According to DD-RSH-CAM, CdI2-type hafnium disulfide has a calculated largest eigenvalue gap in the neighborhood of the Fermi level of 2.055 eV and a calculated energy of the lowest unoccupied state relative to the highest occupied state of 2.055 eV. When HfS2 (P-3m1) is measured, the band gap is 1.96 eV (n-type).

According to r2SCAN meta-GGA, a rubidium dopant on a potassium site (site 1 of 2) in monoclinic K2PbZrSe4 (P2/m) (substitution level 1/8) has a calculated largest eigenvalue gap in the neighborhood of the Fermi level of 0.655 eV and a calculated energy of the lowest unoccupied state relative to the highest occupied state of 0.655 eV.

At the M06-2X level, the neutral sulfur self-interstitial (S$_{i}$) in La$_2$GeS$_5$ (Pbam) (32-atom cell) shows a calculated largest eigenvalue gap in the neighborhood of the Fermi level of 2.845 eV and a calculated energy of the lowest unoccupied state relative to the highest occupied state of 2.845 eV.

At the HSE06 hybrid DFT level, antimony replacing ruthenium (Sb$_{Ru}$) (site 2 of 3) in Ca$_2$Ru$_3$O$_8$ (P1) (1 in 6) shows a calculated largest eigenvalue gap in the neighborhood of the Fermi level of 1.018 eV, a calculated energy of the lowest unoccupied state relative to the highest occupied state of 1.018 eV, a net magnetic moment of the simulation cell (spin only) of 5 μB and a max. atomic spin moment m$_s$ of 1.249 μB.

At the DSH level, carbon replacing nitrogen (C$_{N}$) (next to 1 Ga, 2 Ge and 1 Zn) in Zn$_3$Ga$_2$Ge$_3$N$_8$ (P$\bar{4}$) (1 in 16) shows a calculated largest eigenvalue gap in the neighborhood of the Fermi level of 1.309 eV, a calculated energy of the lowest unoccupied state relative to the highest occupied state of 1.127 eV, a net magnetic moment of the simulation cell (spin only) of 1 μB and a max. atomic spin moment m$_s$ of 0.416 μB.

According to DFT-LDA, zinc replacing aluminum (Zn$_{Al}$) (next to 1 C and 3 N) in Al$_6$C$_3$N$_2$ (R$\bar{3}$m) (1 in 24) has a calculated largest eigenvalue gap in the neighborhood of the Fermi level of 0.332 eV and a calculated energy of the lowest unoccupied state relative to the highest occupied state of 0.000 eV.

At the DD-r2SCANH level, F substituting for S (next to 2 Hf) in Sr2HfS4 (Pbam) (1 in 16) shows a calculated largest eigenvalue gap in the neighborhood of the Fermi level of 2.362 eV, a calculated energy of the lowest unoccupied state relative to the highest occupied state of 0.000 eV and a max. atomic spin moment m$_s$ of 0.128 μB.

According to GGA-PBEsol, Br substituting for Cl (site 1 of 2) in Cs4AuHCl2 (P2/m) (1 in 8) has a calculated largest eigenvalue gap in the neighborhood of the Fermi level of 2.270 eV and a calculated energy of the lowest unoccupied state relative to the highest occupied state of 2.270 eV.

At the HSE06 hybrid DFT level, a neutral Ga-on-Al antisite (site 3 of 7) in GaAl7As4Sb4 (R3m) (48-atom cell) shows a calculated largest eigenvalue gap in the neighborhood of the Fermi level of 1.122 eV and a calculated energy of the lowest unoccupied state relative to the highest occupied state of 1.122 eV.

According to HSE06@PBE, hydrophilite (calcium chloride) has a calculated largest eigenvalue gap in the neighborhood of the Fermi level of 7.128 eV and a calculated energy of the lowest unoccupied state relative to the highest occupied state of 7.128 eV. As measured, CaCl2 (Pnnm) has a band gap of 10.5 eV (single crystal, XPS and quantum yield).

According to r2SCAN0, a neutral O vacancy (site 2 of 3) in CaCoS2O8 (C2/m) (36-atom cell) has a calculated largest eigenvalue gap in the neighborhood of the Fermi level of 6.284 eV, a calculated energy of the lowest unoccupied state relative to the highest occupied state of 6.284 eV, a net magnetic moment of the simulation cell (spin only) of 9 μB and a max. atomic spin moment m$_s$ of 2.735 μB.

At the r2SCAN meta-GGA level, bismuth replacing indium (Bi$_{In}$) in wurtzite indium nitride (P6$_3$mc) (1 in 18) shows a calculated largest eigenvalue gap in the neighborhood of the Fermi level of 0.353 eV and a calculated energy of the lowest unoccupied state relative to the highest occupied state of 0.353 eV. When undoped InN (P63mc) is measured, the band gap is 0.7 eV (300 K, direct).

At the GGA-PBEsol level, cobalt replacing ruthenium (Co$_{Ru}$) in Ta$_2$RuNiSn$_2$ (I$\bar{4}$2d) (1 in 4) (remark: doubtful: it relaxed to a cell whose proportions differ from the given one's by over 8%) shows a calculated largest eigenvalue gap in the neighborhood of the Fermi level of 0.397 eV and a calculated energy of the lowest unoccupied state relative to the highest occupied state of 0.000 eV.

According to HSE06 hybrid DFT, a neutral Mg-on-Mn antisite in Li2MgMnF6 (R3) (40-atom cell) has a calculated largest eigenvalue gap in the neighborhood of the Fermi level of 6.037 eV, a calculated energy of the lowest unoccupied state relative to the highest occupied state of 6.037 eV, a net magnetic moment of the simulation cell (spin only) of 15 μB and a max. atomic spin moment m$_s$ of 4.424 μB.

According to r2SCAN meta-GGA, a neutral Cu interstitial in Cd5SSe4 (I-4) (30-atom cell) has a calculated largest eigenvalue gap in the neighborhood of the Fermi level of 0.823 eV and a calculated energy of the lowest unoccupied state relative to the highest occupied state of 0.000 eV.

At the DFT-LDA level, selenium replacing nitrogen (Se$_{N}$) (site 2 of 2) in orthorhombic beryllium silicon nitride (1 in 32) shows a calculated largest eigenvalue gap in the neighborhood of the Fermi level of 3.333 eV and a calculated energy of the lowest unoccupied state relative to the highest occupied state of 0.551 eV.

At the PBEsol+D3(BJ) level, Cd5Hg3S8 (P3m1) shows a calculated largest eigenvalue gap in the neighborhood of the Fermi level of 0.420 eV and a calculated energy of the lowest unoccupied state relative to the highest occupied state of 0.420 eV.

According to HSE06 hybrid DFT, arsenic replacing selenium (As$_{Se}$) in NaHSe (sodium hydrogen selenide) (Ama2) (1 in 16) has a calculated largest eigenvalue gap in the neighborhood of the Fermi level of 1.612 eV, a calculated energy of the lowest unoccupied state relative to the highest occupied state of 1.612 eV and a net magnetic moment of the simulation cell (spin only) of 1 μB.

At the HSE06+D3(BJ) level, ordered W$_{0.25}$Mo$_{0.75}$Se$_2$ (P$\bar{6}$m2) shows a calculated largest eigenvalue gap in the neighborhood of the Fermi level of 1.105 eV and a calculated energy of the lowest unoccupied state relative to the highest occupied state of 1.105 eV.

At the HSE06 hybrid DFT level, NiWO4 (P2/c) (remark: not the ground state) shows a calculated largest eigenvalue gap in the neighborhood of the Fermi level of 3.475 eV, a calculated energy of the lowest unoccupied state relative to the highest occupied state of 3.475 eV and a max. atomic spin moment m$_s$ of 1.731 μB. In the lab, it shows a band gap of 3.0 eV (monoclinic wolframite, powder, 300 K, optical absorption) and an ordered moment of 2.25 μB (single crystal, for Ni, single-crystal neutron diffraction).

At the CAM-B3LYP level, rutile germanium dioxide (P4$_2$/mnm) shows a calculated largest eigenvalue gap in the neighborhood of the Fermi level of 6.963 eV and a calculated energy of the lowest unoccupied state relative to the highest occupied state of 6.963 eV. In experiments on it, the band gap is 4.6 eV (rutile).

At the DD-PBE0 level, boron replacing gallium (B$_{Ga}$) (site 4 of 4) in Ga$_4$Al$_3$N$_7$ (Cm) (1 in 8) shows a calculated largest eigenvalue gap in the neighborhood of the Fermi level of 4.541 eV and a calculated energy of the lowest unoccupied state relative to the highest occupied state of 4.541 eV.

According to DFT-LDA, a neutral W-on-Te antisite (site 2 of 2) in W2MoSe2Te4 (P-6m2) (36-atom cell) has a calculated largest eigenvalue gap in the neighborhood of the Fermi level of 0.204 eV and a calculated energy of the lowest unoccupied state relative to the highest occupied state of 0.000 eV.

At the HSE06 hybrid DFT level, As substituting for Sb (site 1 of 2) in In6AlP5Sb2 (P1) (1 in 4) shows a calculated largest eigenvalue gap in the neighborhood of the Fermi level of 0.888 eV and a calculated energy of the lowest unoccupied state relative to the highest occupied state of 0.888 eV.

According to r2SCAN meta-GGA, Ga$_7$P$_2$As$_3$Sb$_2$ (P1) has a calculated largest eigenvalue gap in the neighborhood of the Fermi level of 0.547 eV and a calculated energy of the lowest unoccupied state relative to the highest occupied state of 0.547 eV.

At the HSE12 level, iodine replacing tellurium (I$_{Te}$) in SbGaS$_2$Te (Cc) (1 in 6) (remark: doubtful) shows a calculated largest eigenvalue gap in the neighborhood of the Fermi level of 1.294 eV and a calculated energy of the lowest unoccupied state relative to the highest occupied state of 1.294 eV.

According to r2SCAN+D4, B$_5$N$_3$P$_2$ (Imm2) has a calculated largest eigenvalue gap in the neighborhood of the Fermi level of 0.315 eV and a calculated energy of the lowest unoccupied state relative to the highest occupied state of 0.315 eV.

At the r2SCAN+SOC level, platinum replacing silicon (Pt$_{Si}$) in Mg$_2$SiO$_4$ (magnesium orthosilicate) (Cmc2$_1$) (1 in 10) shows a calculated largest eigenvalue gap in the neighborhood of the Fermi level of 2.795 eV and a calculated energy of the lowest unoccupied state relative to the highest occupied state of 2.795 eV. As measured, undoped Mg2SiO4 (forsterite, Pnma) has a band gap of 7.8 eV.

At the TM level, Al substituting for B (site 2 of 2) in Ca4LuB3O10 (Cm) (1 in 6) shows a calculated largest eigenvalue gap in the neighborhood of the Fermi level of 4.024 eV and a calculated energy of the lowest unoccupied state relative to the highest occupied state of 4.024 eV.

According to r2SCAN50, the neutral oxygen vacancy (V$_{O}$) in AgNCO (R$\bar{3}$) (24-atom cell) has a calculated largest eigenvalue gap in the neighborhood of the Fermi level of 7.082 eV and a calculated energy of the lowest unoccupied state relative to the highest occupied state of 7.082 eV.

At the HSE06 hybrid DFT level, calcium replacing barium (Ca$_{Ba}$) in tetragonal perovskite barium titanate (1 in 8) shows a calculated largest eigenvalue gap in the neighborhood of the Fermi level of 3.339 eV and a calculated energy of the lowest unoccupied state relative to the highest occupied state of 3.339 eV. Experimentally, undoped BaTiO3 (P4mm) has a band gap of 3.3 eV.

At the GW (G0W0 from r2SCAN) level, BaAl$_4$O$_7$ (Pmn2$_1$) shows a calculated largest eigenvalue gap in the neighborhood of the Fermi level of 7.045 eV and a calculated energy of the lowest unoccupied state relative to the highest occupied state of 7.045 eV.